Calculated properties

rhombohedral Ho₃CrO₆ (space group R-3, No. 148) by r2SCAN+U (remark: 4f moments left out; the magnetic order is undecided) -> largest atomic moment 2.51 μB, magnetisation 0.26 T, lead of parallel spins over the best other order 0.0 meV per magnetic atom
orthorhombic BaSiN₂ (space group Cmce, No. 64) by HSE06 -> theoretical least direct gap 4.28 eV, theoretical band gap with spin-orbit coupling 4.12 eV; vs expt.: band gap = 4.1 eV (powder, diffuse reflectance), optical gap = 4.1 eV (roughly, at an unstated temperature)